Compound, Space group, System, experiment, Functional, Remark, Result
LiRhIn2, No. 225, -, -, DFT (PBE), -, ρ_calc 8.114 g/cm3; nearest-neighbor distance averaged over all atoms 2.826 Å; length of lattice vector a 6.526 Å; mean Rh-site bond distance (CN = 8) 2.826 Å
SnGe7, No. 156, "(0001) biaxial strain, ε = +3%", -, DFT (PBEsol), -, length of lattice vector a 4.209 Å; length of lattice vector c 13.25 Å; ρ_calc 5.121 g/cm3; nearest-neighbor distance averaged over all atoms 2.496 Å; smallest first-neighbour distance of germanium 2.449 Å; maximum first-shell Ge–neighbour separation r_max 2.665 Å
Li3Sb, Fm-3m, -2.4% biaxial strain in the (111) plane, unstrained Li3Sb (Fm-3m): volume = 17.75 Å³/atom (diffraction), DFT (PBE), -, atomic volume 16.7 Å^3/atom
Sr2ScMnO5F, No. 47, -, -, MACE-MPA-0 (machine-learned potential), not the ground state, VRH shear modulus G 83.86 GPa; Young's modulus (Voigt–Reuss–Hill average) 204.6 GPa; ν_H 0.220; isotropic aggregate V_P 6.970 km/s; transverse acoustic velocity v_T in polycrystalline form 4.176 km/s; Debye temperature derived from elastic moduli 586.2 K
TiGeSi, No. 15, -1% strain applied along the [001] axis, -, DFT (PBE), -, atomic volume 15.1 Å^3/atom
Sb2S3, -, "sheet, -0.75% biaxial strain in its plane", -, optB88-vdW, -, CBM depth below vacuum 4.37 eV
ZrV2N3, No. 164, -, -, optB88-vdW, -, atomic volume 9.9 Å^3/atom
Bi3Sb3Se4Te5, No. 8, -, -, PET-OMat-S+D3(BJ) (machine-learned potential), -, atomic volume 30.6 Å^3/atom
FeMn2Sn, Fm-3m, -, -, PET-OMat-S (machine-learned potential), -, bulk modulus 140 GPa
LiTaO3, No. 62, -, LiTaO3 (R3c): smallest direct gap = 4.9 eV (298 K), HSEsol, -, calculated E_g (direct) 3.948 eV
cubic double perovskite Cs2AgInI6, -, -, -, DFT (PBE), -, min. optical phonon freq. at Γ (imag. as negative) -32.90 1/cm
BiScSeTe2, R3m, -, -, PET-MAD-S 1.6+D3(BJ) (machine-learned potential), -, atomic volume 29.6 Å^3/atom
Pb2SnTiO6, No. 123, -, -, DFT (PBE), -, formation energy from the elements -1.79 eV/atom
Rb3Cl2Br, No. 164, with the lattice vectors of Cs3Cl2Br, -, DFT (PBE), -, nearest-neighbor distance averaged over all atoms 3.563 Å; mean radius of the first coordination shell around the rubidium site 3.907 Å
Al12P6As3BiSb2, P1, -, -, DFT (PBEsol), -, calculated band-gap energy 0.51 eV
InGaN2, No. 156, -, -, DFT (PBEsol), -, atomic volume 13.4 Å^3/atom